Crystal; Space group; Case; Theory; Remark; Result; expt.
As2 Ba5 C1; P21; -; r²SCAN; -; volume 38.4 A^3/atom; -
MgReO3; P-1; (110) surface; r²SCAN; -; specific surface energy 1.39 J/m²; -
C2 Pd3; R-3m; -; r²SCAN; -; "density 10.06 g/cc; energy relative to competing phases 274 meV/atom; cohesive energy 5.23 eV atom⁻¹; electronic DOS g(EF) 0.43 per eV per atom"; -
Ba2Sm2Zn2MnFeO10; P-4m2; -; r²SCAN; 4f moments left out; "maximum local magnetic moment 3.63 Bohr magnetons; magnetization 0.00 T; min(E_non-FM) − EFM -82.5 meV per magnetic atom"; -
Bi4 Ga1 Y1 Zn3; P1; -; r2SCAN+rVV10; -; volume 25.8 A^3/atom; -
Ca3 Sb4 Y2; P21; -; r²SCAN; -; heat of formation -1.29 eV atom⁻¹; -
Al1 Pd1 Sc1 Te5; P4/nmm; -; r2SCAN+rVV10; -; heat of formation -0.46 eV atom⁻¹; -
Cu1 Nb1 Sb1 Si1; Cmcm; -; r2SCAN+rVV10; -; "density 7.70 g/cc; energy relative to competing phases 71 meV/atom; cohesive energy 4.96 eV atom⁻¹; electronic DOS g(EF) 0.21 per eV per atom"; -
PdIn2SiSe6; P-1; -; r2SCAN+rVV10; -; heat of formation -0.51 eV atom⁻¹; -
Mg1 Sb2 Si1 Te6; P-1; -; r2SCAN+rVV10; -; heat of formation -0.28 eV atom⁻¹; -
Ag4 Pt1 Se3; C2/c; -; r2SCAN+rVV10; -; volume 20.1 A^3/atom; -
beryllium orthosilicate; I-4; -; r²SCAN; -; bulk modulus 159 GPa; Be2SiO4 (R-3): bulk modulus 201 GPa (high-pressure X-ray diffraction)
B2 Pd3; Pmn21; -; r²SCAN; -; heat of formation -0.21 eV atom⁻¹; -
IrB; P-6m2; (20-21) surface; r²SCAN; -; specific surface energy 2.07 J/m²; -
Se4 Sr1 Y2; P2/m; -; r²SCAN; -; "density 4.54 g/cc; cohesive energy 5.12 eV atom⁻¹"; Se4 Sr1 Y2 (CaFe2O4 type, Pnma): density 5 g/cm³ (X-ray density)
In2 N3 Sc1; I4/mmm; -; r²SCAN; -; "density 7.17 g/cc; energy relative to competing phases 152 meV/atom; cohesive energy 4.51 eV atom⁻¹"; -
K2 O7 Se2(110) slab; C2/c; -; r²SCAN; -; specific surface energy 0.22 J/m²; -
Mn3 O4 Zn1; I-42m; -; r2SCAN, by a search for non-collinear orders; -; net magnetisation with non-collinear spins allowed 0.00 μB per formula unit; -
Ba2 O5 Sr3; R-3m; -; r²SCAN; -; heat of formation -2.88 eV atom⁻¹; -
Mo1 O4 Sn2; P1; -; r2SCAN+rVV10; -; total magnetic moment per atom 0.00 μB per atom; -
Al1 N1 Ti3; Cmcm; -; derived from r2SCAN and from the RPA on formation and cohesion (on r2SCAN's orbitals); -; RPA–DFT formation energy discrepancy 0.10 eV atom⁻¹; -
Ga1 Na1 Sn1; F-43m; -; r2SCAN+rVV10; -; "shear modulus μ 32 GPa; E-modulus 76 GPa"; -
La1 N3 W2; P4/mmm; -; r²SCAN; -; volume 13.6 A^3/atom; -
Co2TiIn; P4/mmm; -; r²SCAN; -; "density 8.18 g/cc; energy relative to competing phases 39 meV/atom; cohesive energy 4.36 eV atom⁻¹; electronic DOS g(EF) 0.49 per eV per atom"; -
O3 Rb1 Sb1; R-3; -; r²SCAN; -; volume 16.6 A^3/atom; -
Ce1 Lu2 Mg1 N4(021) slab; Cmmm; -; r²SCAN; -; ionization potential 3.67 eV; -
Nb2Mn3Te; C2; double counting: fixed, bands: r2scan, kelvin: 600; r2SCAN+DMFT at 600 K with a fixed double counting, paramagnetic; -; "calculated paramagnetic-phase band gap from dynamical mean-field theory 0.0 eV; largest persistent on-site moment along one axis in the paramagnetic DMFT solution 1.80 Bohr magnetons; largest equal-time local moment along one axis in DMFT 2.60 Bohr magnetons"; -
diyttrium tricarbide; C2/m; -; r²SCAN; -; "density 5.05 g/cc; cohesive energy 6.58 eV atom⁻¹; electronic DOS g(EF) 0.288 per eV per atom"; "Y2C3 (Pu2C3 type, I-43d): density 5.09 g/cm³ (X-ray density; prepared at 70 kbar, 1300 C, X-ray diffraction)"
B1 Pd1 Sc1; Pmmm; -; r²SCAN; -; total magnetic moment per atom 0.00 μB per atom; -
Co2 Cu3 Y1; Cmmm; -; r²SCAN; -; total magnetic moment per atom 0.00 μB per atom; -
Ba2 Mo1 Pd1 Te4; P-1; -; r²SCAN; -; "density 5.92 g/cc; energy relative to competing phases 103 meV/atom; cohesive energy 3.99 eV atom⁻¹; electronic DOS g(EF) 0.27 per eV per atom"; -
Ag1 Au7 Ir4 Se24 W4; P21/m; non-spin-polarized; r2SCAN+rVV10; -; volume 21.7 A^3/atom; -